NiCuAu2 (P4/mmm) by r2SCAN → energy relative to the most stable decomposition products 66 meV atom⁻¹
triclinic Na3Hg6Sn4F23 (P1), gap: G0W0, wavelength: 589, thickness: 500 by r2SCAN with independent particles and G0W0's gap, at long wavelengths → static refractive index in the independent-particle approximation 1.70, static birefringence Δn (IPA) 0.336
1T-HfSe2 (P-3m1) by Boltzmann equation in r2SCAN+D4 → directionally averaged lattice thermal conductivity κL at 300 K from the r2SCAN phonon BTE 8.19 W/mK
Th2CN (R-3m) by PBEsol, Reuss's bound at 300 K → BR (300 K, PBEsol) 163.9 GPa
Ca3WO6 (R3) by r2SCAN (remark: without LO-TO splitting) → ω_max(Γ) 806 1/cm; vs lab value: Ca3WO6 (P21/c): highest zone-centre phonon = 811 cm⁻¹ (powder, Raman)
Th3P4-type Nd3Te4 by r2SCAN+rVV10 → enthalpy of formation -1.70 eV per atom
orthorhombic Ag2Cd5In4Se12 (I222) by r2SCAN+rVV10 → mh* along the heaviest direction 1.36 m0, vertical energy spacing from the valence band edge to the next band below 0.00 eV, smallest vertical gap to the next band up among states near the conduction band edge 1.89 eV, minimum splitting between the top two valence bands near the VBM 0.00 eV, abs(Ec↑ − Ec↓) 0.00 eV, magnitude of the exchange splitting of the valence band edge 0.00 eV
tetragonal Li6Si2O7 (P-42_1m) by r2SCAN → magnetic moment per atom 0.00 μB/atom
LiScSe2 (P-3m1) by r2SCAN → enthalpy of formation -1.75 eV per atom
rhombohedral Rb3TlF6 (R-3) by HSE06 → computed Eg 5.73 eV
Rb2ZnCl4 (Pnma) by r2SCAN+rVV10 → D_calc 3.07 g/cm³, energy relative to the most stable decomposition products -19 meV atom⁻¹, cohesive energy (E_coh) 3.22 eV per atom
rhombohedral Li9Al3B16 (R-3m) by r2SCAN → magnetic moment per atom 0.00 μB/atom
tetragonal CdAs2 (I4_122) by r2SCAN → computed Eg 0.62 eV; vs lab value: band gap = 1.0 eV (298 K)
tetragonal ordered Hg0.5Zn0.5O (P-4m2) by optB86b-vdW → enthalpy of formation -0.88 eV per atom
rhombohedral Rb2Ge2O5 (R32), gap: G0W0 by the Bethe-Salpeter equation (on r2SCAN's bands, from G0W0's gap) → computed first bright exciton energy (based on the G0W0 gap) 5.27 eV
rhombohedral LiPd2B (R3m) by r2SCAN → magnetic moment per atom 0.00 μB/atom
RbTaB6O12 (R3) by HSE06 → computed Eg 6.35 eV
orthorhombic SnCl2·H2O (P2_12_12_1) by r2SCAN+rVV10 → D_calc 3.28 g/cm³, energy relative to the most stable decomposition products 16 meV atom⁻¹, cohesive energy (E_coh) 3.41 eV per atom
tetragonal RaPd2Hg2 (I4/mmm) by r2SCAN → cell volume per atom 25.3 Å³ per atom
PdAg15H2 (I4/mmm), element: H by r2SCAN, harmonic → r2SCAN frequency of the lowest optical mode at Γ (negative values denote imaginary frequencies) 66 1/cm, highest Γ-point phonon frequency without LO-TO splitting (r2SCAN) 1420 1/cm, r2SCAN frequency of the softest cell-doubling mode (imaginary shown as negative) 35 1/cm, wavenumber of the largest imaginary mode at the r²SCAN level (written as negative, 0 if absent) 0 1/cm, highest phonon frequency calculated with r2SCAN 1424 1/cm, r²SCAN mean phonon frequency 171 1/cm
MgRh4Al3 (P4/mmm) by r2SCAN → ħω_p (r²SCAN) 4.90 eV, r2SCAN resistivity of a square wire of width 8 nm at 300 K 23.9 micro-ohm cm, phonon-limited resistivity at 77 K from the Ziman formula (r2SCAN) 0.31 micro-ohm cm, Drude relaxation time at 300 K (r2SCAN) 71.2 fs, resistivity anisotropy ρ_max/ρ_min (r2SCAN) 1.06, electrical resistivity due to phonon scattering at 300 K in the direction of highest conductivity, calculated with r²SCAN 2.76 micro-ohm cm
rhombohedral KBi3O6 (R3) by DD-RSH-CAM with spin-orbit coupling → computed Eg 2.13 eV
cubic ErTl (Pm-3m) by r2SCAN → D_calc 11.83 g/cm³, energy relative to the most stable decomposition products 23 meV atom⁻¹, density of states at the Fermi energy 0.71 per eV per atom
orthorhombic YPtIn2 (Cmcm) by r2SCAN → cell volume per atom 22.0 Å³ per atom